Simulation summary

Within GGA-PBE, alpha-AlH$_{3}$ (-2.4% biaxial strain in the (0001) plane, other dimensions held) is found to have a lowest zone-center optical phonon frequency (negative if imaginary) of 303.1 cm⁻¹.
Within EAM (force field), TiTa (Cmmm) is found to have a lowest zone-center optical phonon frequency (negative if imaginary) of 73.66 cm⁻¹.
Within MACE-MPA-0 (machine-learned potential), Ag$_{2}$CuAl (P4/mmm) is found to have a lowest zone-center optical phonon frequency (negative if imaginary) of 80.52 cm⁻¹.
Within PET-OMat-S (machine-learned potential), Pd2V2GeSi3 (Pm) is found to have a lowest zone-center optical phonon frequency (negative if imaginary) of 120.8 cm⁻¹.
Within GGA-PBE, GaAl2P3 (Imm2) (on the lattice of GaAl2As3) is found to have a lowest zone-center optical phonon frequency (negative if imaginary) of 118.8 cm⁻¹.
TiMo (Cmmm) was studied in r2SCAN meta-GGA, where its lowest zone-center optical phonon frequency (negative if imaginary) equals 169.4 cm⁻¹.
Be4CdS5 (I-4m2) was studied in GGA-PBEsol, where its lowest zone-center optical phonon frequency (negative if imaginary) equals 63.82 cm⁻¹.
Within r2SCAN meta-GGA, InGaAs$_{2}$ (P3m1) (+1.6% biaxial strain in the (0001) plane) is found to have a lowest zone-center optical phonon frequency (negative if imaginary) of 38.63 cm⁻¹.
Ge$_{7}$Sn (P3m1) (+3% biaxial strain in the (0001) plane, other dimensions held) was studied in GFN1-xTB (tight binding), where its lowest zone-center optical phonon frequency (negative if imaginary) equals 35.98 cm⁻¹.
CuAu-ordered InGaSb2 (P-4m2) (+1% biaxial strain in the (001) plane) was studied in CHGNet 0.3.0 (machine-learned potential), where its lowest zone-center optical phonon frequency (negative if imaginary) equals 34.85 cm⁻¹.
Within SevenNet-0 (machine-learned potential), Hf$_{2}$ZrSnO$_{8}$ (Pmm2) is found to have a lowest zone-center optical phonon frequency (negative if imaginary) of -62.18 cm⁻¹.
Within MACE-MPA-0 (machine-learned potential), Na$_{6}$CTe (P$\bar{6}$m2) is found to have a lowest zone-center optical phonon frequency (negative if imaginary) of -55.18 cm⁻¹.
SnSi5C4Ge2 (P3m1) was studied in SevenNet-0 (machine-learned potential), where its lowest zone-center optical phonon frequency (negative if imaginary) equals 47.51 cm⁻¹.
GeSn$_{2}$N$_{4}$ (I$\bar{4}$2d) (at 16 GPa) was studied in GGA-PBE, where its lowest zone-center optical phonon frequency (negative if imaginary) equals 87.38 cm⁻¹.
Within GGA-PBEsol, Y$_{2}$Ti$_{2}$O$_{5}$S$_{2}$ (I4/mmm) (at 12 GPa) is found to have a lowest zone-center optical phonon frequency (negative if imaginary) of 73.00 cm⁻¹.
ScTlS2 (P63/mmc) was studied in GGA-PBE, where its lowest zone-center optical phonon frequency (negative if imaginary) equals 32.40 cm⁻¹, its direction-averaged optical dielectric constant equals 8.655 and its n$_{avg}$ (long-wavelength limit, mean over directions) equals 2.942.
TaNbN2 (P-6) was studied in PET-MAD-S 1.6 (machine-learned potential), where its lowest zone-center optical phonon frequency (negative if imaginary) equals 150.3 cm⁻¹.
Within PBE+D3(BJ), AlBiO3 (R-3) is found to have a lowest zone-center optical phonon frequency (negative if imaginary) of 106.2 cm⁻¹.
Within DFT-LDA, InTe (Fm-3m) (-1% biaxial strain in the (001) plane) is found to have a lowest zone-center optical phonon frequency (negative if imaginary) of 82.47 cm⁻¹.
Ta$_{2}$Nb$_{2}$VN$_{5}$ (Imm2) was studied in PET-OMAD-S (machine-learned potential), where its lowest zone-center optical phonon frequency (negative if imaginary) equals -136.1 cm⁻¹.
Within GGA-PBEsol, ScGa2AlN4 (P-42m) is found to have a lowest zone-center optical phonon frequency (negative if imaginary) of 181.0 cm⁻¹ and a direction-averaged optical dielectric constant of 6.005.
K$_{2}$W$_{3}$O$_{9}$ (P$\bar{3}$m1) was studied in PET-OMAD-S (machine-learned potential), where its lowest zone-center optical phonon frequency (negative if imaginary) equals 167.6 cm⁻¹.
Within GGA-PBEsol, SiO$_{2}$ (P3$_{1}$21) (+2.4% biaxial strain in the (0001) plane) is found to have a lowest zone-center optical phonon frequency (negative if imaginary) of 105.9 cm⁻¹, a direction-averaged optical dielectric constant of 2.436, a n$_{avg}$ (long-wavelength limit, mean over directions) of 1.561 and a birefringence (n$_{e}$ − n$_{o}$) of 0.001. In the lab, unstrained SiO2 (quartz, P3121) shows a refractive index of 1.553 (at 589.3 nm, 293 K) and a size of the birefringence of 0.009 (approximate value). In the lab, unstrained SiO2 (α-quartz, P3121) shows an electronic permittivity of 2.4.
Within PET-OMat-S (machine-learned potential), InGaAlP$_{3}$ (Imm2) is found to have a lowest zone-center optical phonon frequency (negative if imaginary) of 74.88 cm⁻¹.
Within MACE-MPA-0 (machine-learned potential), Sn$_{3}$N$_{4}$ (P31c) is found to have a lowest zone-center optical phonon frequency (negative if imaginary) of 63.45 cm⁻¹.
Within GGA-PBEsol, W3Nb (Pm-3m) is found to have a lowest zone-center optical phonon frequency (negative if imaginary) of 105.4 cm⁻¹.
potarite (PdHg) (P4/mmm) (+4.5% biaxial strain in the (001) plane, other dimensions held) was studied in PET-OMat-S (machine-learned potential), where its lowest zone-center optical phonon frequency (negative if imaginary) equals 87.33 cm⁻¹.
MoSTe (R3m) (at 2 GPa) was studied in DFT-LDA, where its lowest zone-center optical phonon frequency (negative if imaginary) equals 166.4 cm⁻¹.
Within GGA-PBEsol, 2H-SiC (-1.5% biaxial strain in the (10-10) plane) is found to have a lowest zone-center optical phonon frequency (negative if imaginary) of 250.3 cm⁻¹, a direction-averaged optical dielectric constant of 7.090 and a n$_{avg}$ (long-wavelength limit, mean over directions) of 2.663. In the lab, unstrained SiC (2H, P63mc) shows a refractive index of 2.6686 (at 500 nm). In the lab, unstrained SiC (P63mc) shows an electronic permittivity of 6.51 (in the basal plane, long-wavelength limit of Cauchy fit to measured indices).
Within PET-MAD-S 1.6 (machine-learned potential), Ti$_{3}$AlGe (Pm$\bar{3}$m) is found to have a lowest zone-center optical phonon frequency (negative if imaginary) of -130.6 cm⁻¹.
Within MACE-MPA-0 (machine-learned potential), Na2O6IBr (Cm) is found to have a lowest zone-center optical phonon frequency (negative if imaginary) of 21.70 cm⁻¹.
Y$_{2}$O$_{3}$ (R$\bar{3}$c) (+0.75% biaxial strain in the (0001) plane) was studied in GGA-PBE, where its lowest zone-center optical phonon frequency (negative if imaginary) equals 142.4 cm⁻¹, its direction-averaged optical dielectric constant equals 4.150, its n$_{avg}$ (long-wavelength limit, mean over directions) equals 2.037 and its birefringence (n$_{e}$ − n$_{o}$) equals -0.063. Experimentally, unstrained Y2O3 (Ia-3) has an electronic permittivity of 3.7 (square of refractive index) and a refractive index of 1.92 (mean index).